Simulation summary

Compound; Symmetry; System; Theory; Average volume per atom [Å³ per atom]; experiment
In2NiSn; P4/mmm; -; PBE; 21; -
TiTaN2O; Fmmm; -; PBEsol; 11; -
cubic perovskite LaAlO3; -; uniaxial strain ∥ [110]: -3%; CHGNet 0.3.0+D3(BJ) (machine-learned potential); 11; unstrained LaAlO3 (Pm-3m): volume 11.08 Å³/atom (diffraction)
CoNiAl2; P2/m; (010) biaxial strain, ε = +1.5%; PBEsol; 12; -
SnSi5; I-4m2; uniaxial strain ∥ [100]: -2.4%; PBEsol; 22; -
Co2Ni3CuAl6; Cm; uniaxial strain ∥ [001]: -1.5%; PBE; 12; -
MoN; P63/mmc; (10-10) biaxial strain, ε = -0.8%; PBE; 10; unstrained MoN (P63mc): volume 10.01 Å³/atom (diffraction)
CdI2-type MgI2; -; -; PET-OMat-S+D3(BJ) (machine-learned potential); 33; volume 34.18 Å³/atom (150 K, diffraction)
CuInI4; P-3m1; (0001) biaxial strain, ε = +2.4%; LDA; 31; -
Na4FeO3; Cc; uniaxial strain ∥ [001]: -1%; r2SCAN; 15; unstrained Na4FeO3 (Cc): volume 14.99 Å³/atom (diffraction)
SnGe3; I-42d; -; PET-OMat-S (machine-learned potential); 27; -
PtGe; F-43m; at 4 GPa; PW91; 22; PtGe (Pnma) at ambient pressure: volume 16.08 Å³/atom (diffraction)
InBP2; R3m; (10-10) biaxial strain, ε = +1.5%; PET-OMat-S (machine-learned potential); 19; -
V2CO; R-3m; P = 3 GPa; PET-OMat-S (machine-learned potential); 10; -
Se; C2/m; P = 1.5 GPa; PBE+D3(BJ); 22; Se (P21/c) at ambient pressure: volume 30.28 Å³/atom (diffraction)
InP; R-3m; -; PBE; 27; InP (F-43m): volume 25.41 Å³/atom (diffraction)
Fe3Sb; Pm-3m; -; SevenNet-l3i5 (machine-learned potential); 14; -
tetragonal CsO2; I4/mmm; P = 4 GPa; PBEsol; 20; CsO2 (I4/mmm) at ambient pressure: volume 24.55 Å³/atom (diffraction)
InAlAsSb; Pm; uniaxial strain ∥ [100]: +1.5%; r2SCAN; 29; -
BaHgO2; P3121; -; vdW-DF2; 22; BaHgO2 (P6322): volume 20.59 Å³/atom (diffraction)
Cd2HgZnSe4; P3m1; -; SevenNet-0 (machine-learned potential); 29; -
tetragonal WO3; P4/nmm; -; PBEsol; 14; volume 13.83 Å³/atom (diffraction)
Al3As2Sb; Imm2; (001) biaxial strain, ε = +1%; PBEsol; 25; -
Ni9GaAl2; P4/mmm; +1% uniaxial strain along [100]; SevenNet-l3i5 (machine-learned potential); 11; -
Na3MgCo2F9; P4/mmm; -; PBE+U; 13; -
Th2Sn3Bi3; R-3m; -; r2SCAN; 29; -
TiSiC2; P63mc; P = 5 GPa; PBEsol; 11; -
Hf2VN3; P-3m1; (11-20) biaxial strain, ε = -1.2%; PBEsol; 10; -
TlSe-type TlInTe2; -; (110) biaxial strain, ε = -1%; CHGNet 0.3.0 (machine-learned potential); 35; unstrained TlInTe2 (I4/mcm): volume 32.38 Å³/atom (diffraction)
HfW5N6; P-6m2; -; PBEsol; 10; -
ZrTiS2Se2; P3m1; (0001) biaxial strain, ε = -4.5%; MACE-MPA-0+D3(BJ) (machine-learned potential); 20; -
ordered Sc0.875In0.125N; P2/m; (001) biaxial strain, ε = -3%; PBE; 11; -